PET-OMat-S (machine-learned potential) run on PtNiNb2Ge2 [Pmc2_1, #26], superlattice period 1 + 1 finished: Debye temperature from elastic wave velocities = 370.1 K
PET-MAD-S 1.6 (machine-learned potential) run on Al4RuOs [P2_1/c, #14], superlattice period 2 + 2 finished: G_H = 102.5 GPa, aggregate Young's modulus Y (VRH) = 255.4 GPa, Poisson's ratio (Voigt–Reuss–Hill average) = 0.245, longitudinal wave speed c_L in a polycrystal = 6.188 km s⁻¹, shear sound speed (polycrystalline) = 3.594 km s⁻¹, Debye temperature from elastic wave velocities = 493.6 K
TM run on AlNiRu2 [Fm-3m, #225] finished: density of states within about 0.4 eV of the Fermi energy = 1.015 states/eV per atom
GGA-PBEsol run on Y8ON [P-1, #2], superlattice period 2 + 2 finished: heat of formation = -0.84 eV/atom
r2SCAN meta-GGA run on CoIrGe [P4/nmm, #129] (remark: doubtful: the cells may be in different spin or electronic states, so their differences needn't come from the stated change) finished: density of states within about 0.4 eV of the Fermi energy = 0.622 states/eV per atom
GGA-PBEsol run on Cd3Nb [Pm-3m, #221] finished: heat of formation = 0.09 eV/atom
HSE06 hybrid DFT run on Ga8La2MgCa [P-4m2, #115], superlattice period 1 + 1 finished: calculated energy band gap = 0.00 eV
r2SCAN meta-GGA run on ordered Mg0.5Cd0.5Y3Al2 [P4/mmm, #123], superlattice period 2 + 2 finished: ρ_calc = 4.398 g/cm^3, average nearest-neighbour interatomic distance = 3.143 Å
r2SCAN meta-GGA run on ordered PbSe0.5S0.5 [R-3m, #166], superlattice period 1 + 1 finished: G_H = 30.69 GPa, aggregate Young's modulus Y (VRH) = 77.56 GPa, Poisson's ratio (Voigt–Reuss–Hill average) = 0.264, longitudinal wave speed c_L in a polycrystal = 3.506 km s⁻¹, shear sound speed (polycrystalline) = 1.986 km s⁻¹, Debye temperature from elastic wave velocities = 216.4 K
HSE06 hybrid DFT run on InHf2C [R-3m, #166] finished: average volume per atom = 17.6 Å³/atom
GGA-PBEsol run on Ir2CoNi [I-4m2] finished: bulk modulus B = 326 GPa
GGA-PBEsol run on Al3CuTiSc [P-6m2, #187], superlattice period 2 + 2 finished: heat of formation = -0.38 eV/atom
mBJ run on delafossite AlCuO2 [R-3m, #166] finished: m_e* = 0.76 m0
r2SCAN meta-GGA run on Fe2CuCo2NiGa2 [P-4m2] finished: density of states within about 0.4 eV of the Fermi energy = 0.461 states/eV per atom, spin polarization ratio near the Fermi energy = -25.34 %, largest local magnetic moment (spin contribution) = 2.909 μ_B
r2SCAN+rVV10 run on MoO2 [R3m, #160] finished: average volume per atom = 11.2 Å³/atom [measured: MoO2 (P21/c): volume 10.96 Å³/atom (diffraction)]
HSE06 hybrid DFT run on ZnAuPd2 [P4/mmm, #123] finished: bulk modulus B = 149 GPa
PET-OMat-S (machine-learned potential) run on InCuCoCr [P4/nmm, #129], superlattice period 1 + 1 finished: bulk modulus B = 109 GPa
AM05+U run on USTe [P4/nmm, #129] finished: total magnetic moment per atom = 0.67 μ_B/atom [measured: USTe (Pnma): net moment 0.54 μB/atom (at 5 K, by magnetisation measurements, on a single crystal)]
r2SCAN+D3(BJ) run on NbTe2 [P-6m2, #187] finished: heat of formation = -0.52 eV/atom
r2SCAN meta-GGA run on In4Bi [P-3m1] (remark: doubtful: differences from other cells or methods may come from unequal k-meshes, smearings or other settings) finished: a-axis length = 3.468 Å, c-axis length = 13.39 Å, ρ_calc = 7.958 g/cm^3, average nearest-neighbour interatomic distance = 3.314 Å, average distance from Bi to its 12 nearest neighbors = 3.449 Å
GAM run on Ga2B2N3Sb [R3m, #160] finished: density of states within about 0.4 eV of the Fermi energy = 0.102 states/eV per atom
r2SCAN meta-GGA run on InYN [P3m1, #156], superlattice period 2 + 2 finished: heat of formation = -0.73 eV/atom
r2SCAN+D3(BJ) run on ordered ZrMo0.5W0.5Se4 [Pm, #6], superlattice period 1 + 1 finished: ρ_calc = 6.736 g/cm^3, average nearest-neighbour interatomic distance = 2.574 Å, a-axis length = 6.091 Å, cell length b = 3.463 Å, c-axis length = 12.98 Å, conventional unit-cell parameter β = 99.98 deg
TM run on Pt2CrV [P4/mmm, #123], superlattice period 1 + 1 finished: average volume per atom = 13.6 Å³/atom
BEEF-vdW run on CuMoNb2 [P4/mmm, #123] finished: average volume per atom = 16.2 Å³/atom
HSE06 hybrid DFT run on Al2MgSe2S2 [C2, #5], superlattice period 1 + 1 finished: average volume per atom = 23.8 Å³/atom
DFT-LDA run on Sn2AuCuCa [P2/m, #10], superlattice period 1 + 1 (remark: doubtful: it includes the strain energy of another functional's geometry) finished: heat of formation = -0.44 eV/atom
MACE-MPA-0 (machine-learned potential) run on Na4SiGeO6 [Cm], 2 + 2 superlattice finished: heat of formation = -2.21 eV/atom
r2SCAN meta-GGA run on HfTiCo2B6 [Amm2], 1 + 1 superlattice finished: heat of formation = -0.70 eV/atom
SevenNet-l3i5 (machine-learned potential) run on Pd4YCaSi2P2 [P4mm, #99], superlattice period 1 + 1 finished: heat of formation = -0.92 eV/atom
GGA-PBEsol run on AgCuRb4P2 [C2/m, #12], superlattice period 1 + 1 finished: heat of formation = -0.29 eV/atom
mBEEF run on ZrHfCSi [Pm, #6] (remark: doubtful: it includes the strain energy of another functional's geometry) finished: heat of formation = -0.81 eV/atom